DFT results

According to PBE+D3(BJ), palladium diarsenide (PdAs2) (I4/mmm) (+2.4% biaxial strain in the (001) plane, other dimensions held) (remark: without LO-TO splitting) has a highest zone-center phonon frequency of 150 cm-1. According to PBEsol, YAlN2 (yttrium aluminum nitride) (R-3m) (remark: without LO-TO splitting) has a highest zone-center phonon frequency of 622 cm-1. At the SevenNet-l3i5+D3(BJ) (machine-learned potential) level, gray arsenic (R-3m) (remark: without LO-TO splitting) shows a highest zone-center phonon frequency of 235 cm-1. Measurements on it find a highest zone-centre phonon of 257 cm⁻¹ (A1g mode, crystalline arsenic, Raman). According to LDA, wurtzite indium phosphide (remark: without LO-TO splitting) has a highest zone-center phonon frequency of 334 cm-1. Experimentally, InP (zinc blende, F-43m) has a highest zone-centre phonon of 302 cm⁻¹ (confocal micro-Raman). According to PBE, FeCoPdNi (Pmmm) (remark: without LO-TO splitting) has a highest zone-center phonon frequency of 250 cm-1. At the PBEsol level, ordered PbHf0.5Ti0.5O3 (I4mm) (remark: without LO-TO splitting) shows a highest zone-center phonon frequency of 807 cm-1. At the SevenNet-l3i5 (machine-learned potential) level, Sc2CO (R3m) (remark: without LO-TO splitting) shows a highest zone-center phonon frequency of 690 cm-1. At the PBEsol level, gallium (Ga) (Cmce) (-2.4% biaxial strain in the (001) plane) (remark: without LO-TO splitting) shows a highest zone-center phonon frequency of 249 cm-1. Experiment gives unstrained Ga (Cmce) a highest zone-centre phonon of 246 cm⁻¹ (Raman scattering). At the PBE level, the Co-Pt compound CoPt (Pm-3m) (remark: without LO-TO splitting) shows a highest zone-center phonon frequency of 196 cm-1. According to PBEsol, ordered ZnS0.5Se0.5 (P3m1) (at 0.5 GPa) (remark: without LO-TO splitting) has a highest zone-center phonon frequency of 305 cm-1. At the PBEsol level, InGa2N3 (indium gallium nitride) (I-4m2) (+2% biaxial strain in the (001) plane) (remark: without LO-TO splitting) shows a highest zone-center phonon frequency of 618 cm-1. At the PBEsol level, WSiGe (P3212) (-0.75% uniaxial strain along [0001]) (remark: without LO-TO splitting) shows a highest zone-center phonon frequency of 368 cm-1.